GLLB-SC gives ordered WSe0.5Te1.5 [C2/m] (remark: doubtful) a hole mass (harmonic mean over directions) of 0.509 m_e.
LDA predicts that a sheet of Sn2Ge2S3Te [Pm] (2 layers) (remark: doubtful: the gap is so narrow that the bands may be inverted) has a hole mass (harmonic mean over directions) of 0.371 m_e.
PBEsol gives ScInO3 [R32] (remark: doubtful) a hole mass (harmonic mean over directions) of 1.404 m_e.
PBEsol predicts that ScAlIn2O6 (scandium aluminum indium oxide) [R3] (remark: doubtful) has a hole mass (harmonic mean over directions) of 1.547 m_e.
PBEsol gives YTaO4 (yttrium orthotantalate) [P21] a hole mass (harmonic mean over directions) of 1.849 m_e, a shear modulus (Hill average) of 87.04 GPa, a Young's modulus (Hill average) of 222.3 GPa and a highest zone-centre vibration of the computed cell of 782.3 cm⁻¹. Experimentally, YTaO4 (P2/c) has a Young's modulus of 182 GPa (film, nanoindentation).
r2SCAN predicts that ordered Ba1.5Sr0.5ZrSnO6 [I4mm] (remark: doubtful) has a hole mass (harmonic mean over directions) of 1.431 m_e.
r2SCAN gives ordered Mg0.25Zn0.5Cd0.25O [Pm] a hole mass (harmonic mean over directions) of 0.663 m_e and an energy of mixing from MgZn3O4 and MgCd3O4 in the Amm2 structure of 21.30 meV/atom.
PBE predicts that ordered In0.2Ga0.8As0.4P0.6 [P1] has a hole mass (harmonic mean over directions) of 0.154 m_e.
PBE predicts that KBi4O6I [P6/mmm] (remark: doubtful) has a hole mass (harmonic mean over directions) of 1.492 m_e.
LDA gives ordered BiSbTe2.5Se0.5 [Cm] (remark: doubtful) a hole mass (harmonic mean over directions) of 0.288 m_e.
PBEsol predicts that ordered In0.4Ga0.4Al0.2P [Imm2] has a hole mass (harmonic mean over directions) of 0.207 m_e.
vdW-DF-C09 gives a sheet of alpha-platinic oxide [P-3m1] (1 layer) (remark: doubtful) a hole mass (harmonic mean over directions) of 2.680 m_e.
PBE+D3(BJ) predicts that Nb2SeS3Br4 [Cm] has a hole mass (harmonic mean over directions) of 1.855 m_e, a shear modulus (Hill average) of 15.73 GPa, a Young's modulus (Hill average) of 39.35 GPa, a highest zone-centre vibration of the computed cell of 574.8 cm⁻¹, an energy of mixing from NbSe2Br2 and NbS2Br2 in the C2/m structure of 4.355 meV/atom and a Poisson's ratio (Hill average) of 0.251.
PBE predicts that ordered ZnS0.75Se0.125Te0.125 [Cm] has a hole mass (harmonic mean over directions) of 0.349 m_e.
LDA predicts that ordered Ga0.25Al0.75Sb0.5As0.5 [Pm] has a hole mass (harmonic mean over directions) of 0.172 m_e, a shear modulus (Hill average) of 36.26 GPa, a Young's modulus (Hill average) of 91.52 GPa, a highest zone-centre vibration of the computed cell of 355.2 cm⁻¹, a Poisson's ratio (Hill average) of 0.262 and a Vickers hardness (empirical estimate) of 5.475 GPa.
PBEsol predicts that SnPbAl4O8 (tin lead aluminum oxide) [Pm] (remark: doubtful) has a hole mass (harmonic mean over directions) of 2.450 m_e.
PBEsol predicts that ordered K2Na2OI0.5Cl1.5 [Amm2] (remark: doubtful: it relaxed to a cell whose proportions differ from the given one's by over 8%) has a hole mass (harmonic mean over directions) of 1.497 m_e and an energy of mixing from K2Na2OI2 and K2Na2OCl2 in the I4/mmm structure of 9.659 meV/atom.
LDA predicts that BaCaPt3O8 [R3m] has a hole mass (harmonic mean over directions) of 2.652 m_e, a shear modulus (Hill average) of 37.64 GPa, a Young's modulus (Hill average) of 102.9 GPa, a highest zone-centre vibration of the computed cell of 662.8 cm⁻¹, an energy of mixing from Ca2Pt3O8 and Ba2Pt3O8 in the R-3m structure of 27.91 meV/atom and a Poisson's ratio (Hill average) of 0.367.
PBEsol gives ordered Sn0.75Ge0.25F2 [C2] a hole mass (harmonic mean over directions) of 1.832 m_e and an energy of mixing from SnF2 and GeF2 in the P41212 structure of -1.452 meV/atom.
optB86b-vdW predicts that W2MoS3Se3 [Cm] has a hole mass (harmonic mean over directions) of 0.738 m_e.
PBE+D3(BJ) predicts that HfSn2S5Se [Cm] has a hole mass (harmonic mean over directions) of 0.476 m_e.
AM05 gives ZrSnO4 (zirconium tin oxide) [Pmma] (remark: doubtful) a hole mass (harmonic mean over directions) of 1.230 m_e.
r2SCAN predicts that ordered W0.5Mo0.5S0.5Te1.5 [C2/m] has a hole mass (harmonic mean over directions) of 1.441 m_e.
r2SCAN predicts that TlAg3Se2 (thallium silver selenide) [C2/m] has a hole mass (harmonic mean over directions) of 0.348 m_e.